DFT results

Task: estimate the PET-OMat-S+D3(BJ) (machine-learned potential) result for BiCuSeO (space group P4/nmm, tetragonal) (under 4 GPa pressure) (remark: without LO-TO splitting).
Answer: highest zone-center phonon 450 cm⁻¹

Task: estimate the PW91 result for ordered ReSe1.5Te0.5 (space group P3m1, trigonal) (remark: doubtful: it includes the strain energy of another functional's geometry).
Answer: formation energy 0.1 eV per atom

Q: What does PET-OMat-S (machine-learned potential) give for Al3N2P (space group P3m1)?
A: The shear modulus (Hill average) is 28.59 GPa, the Young's modulus (Hill average) is 79.83 GPa, the elastic constant C11 is 191.3 GPa, the elastic constant C12 is 85.90 GPa, the elastic constant C13 is 73.60 GPa and the elastic constant C33 is 324.2 GPa.

Q: What does DFT-LDA give for MoAsI (space group R3m) (+1% uniaxial strain along [1-100])?
A: The density of states within about 0.2 eV of the Fermi level is 0.248 states/eV per atom, the mean Fermi velocity is 3.510 10⁵ m/s, the energy relative to the unstrained cell is 1.001 meV/atom and the uniaxial stress, positive in tension is 1.351 GPa.

Q: What does revTPSS give for PbHgSeTe (space group Pmm2, orthorhombic)?
A: The volume is 38 Å³ per atom.

Q: What does PET-OMAD-S+D3(BJ) (machine-learned potential) give for ScInO3 (space group R3c, rhombohedral)?
A: The volume is 12 Å³ per atom.

Task: estimate the DFT (PBEsol) result for ε-Bi2O3.
Answer: calculated smallest direct gap 2.240 eV
Experimentally, Bi2O3 (β, tetragonal, P-421c) has a band gap of 2.58 eV.

Q: What does r2SCAN meta-GGA give for GeTaCSn (space group Pmm2, orthorhombic)?
A: The formation energy is 0.5 eV per atom.

Task: estimate the PET-MAD-S 1.6 (machine-learned potential) result for Na2In2S3 (space group C2/m, monoclinic).
Answer: volume 25 Å³ per atom

Task: estimate the DFT (PBEsol) result for Pb3Ge5 (space group Pm) (on the lattice of Sn3Ge5).
Answer: density of states within about 0.4 eV of the Fermi level 0.407 states/eV per atom

Q: What does DFT (PBEsol) give for B1 ScN (under uniaxial strain of +0.5% in the [001] direction) (remark: without LO-TO splitting)?
A: The highest zone-center phonon is 308 cm⁻¹.
In experiments on ScN (Fm-3m), the highest zone-centre phonon is 340.7 cm⁻¹ (film, spectroscopic ellipsometry).

Q: What does DFT (PBEsol) give for Ge2Sb2S5 (space group Cm, monoclinic)?
A: The volume is 22 Å³ per atom.

Q: What does DFT (PBE) give for a freestanding sheet of MoS2 (biaxially strained in plane by -1.6%) (remark: without LO-TO splitting)?
A: The highest zone-center phonon is 469 cm⁻¹.

Q: What does DFT (PBEsol) give for Cs2LiIrC6N6 (space group Fm-3m, cubic)?
A: The hole mass (harmonic mean over directions) is 2.155 m_e.

Task: estimate the DFT (PBEsol) result for Ca3CdO4 (space group P4/mmm, tetragonal).
Answer: volume 13 Å³ per atom

Task: estimate the LAK result for CsCl-type MgAg.
Answer: volume 19 Å³ per atom
In experiments on it, the volume is 18.00 Å³/atom (diffraction).

Q: What does GW (G0W0@PBE) give for rock-salt MgS (space group Fm-3m)?
A: The calculated band gap is 4.3 eV.

Task: estimate the DFT (PBE) result for HfW3Mo2N6 (space group C2/m, monoclinic) (-1.2% biaxial strain parallel to (001)).
Answer: lattice constant a 14.76 Å, lattice constant b 2.863 Å, lattice constant c 5.825 Å, density 13.58 g/cm³, mean distance to the nearest neighbour 2.175 Å and shortest distance from Mo to its first shell of neighbours 2.162 Å

Task: estimate the GFN1-xTB (tight binding) result for ordered Sc0.25Ga0.75N (space group Pm-3m, cubic) (+1.5% biaxial strain parallel to (110)).
Answer: energy relative to the unstrained cell 3.313 meV/atom and mean in-plane stress, positive in tension 3.557 GPa

Q: What does SevenNet-0 (machine-learned potential) give for ScBi2AlO6 (space group R3, rhombohedral)?
A: The lowest optical phonon at the zone centre (negative if imaginary) is 74.65 cm⁻¹.

Q: What does DFT (PBE) give for V2CO (space group R-3m, rhombohedral)?
A: The density of states at the Fermi level is 0.523 states/eV per atom and the mean Fermi velocity is 4.150 10⁵ m/s.

Task: estimate the revTPSS result for Mn3Sn (space group P63/mmc, hexagonal) (antiferromagnetic order between adjacent (0001) planes).
Answer: magnetic moment 0.0 μB per atom

Task: estimate the DFT (PBE) result for pyrochlore La2Zr2O7.
Answer: volume 15 Å³ per atom
As measured, La2Zr2O7 (Fd-3m) has a volume of 14.26 Å³/atom (diffraction).

Q: What does DFT (PBEsol) give for TaP (space group I41md) (-4.5% uniaxial strain along [100], other dimensions held)?
A: The energy relative to the unstrained cell is 40.28 meV/atom and the uniaxial stress, positive in tension is -18.89 GPa.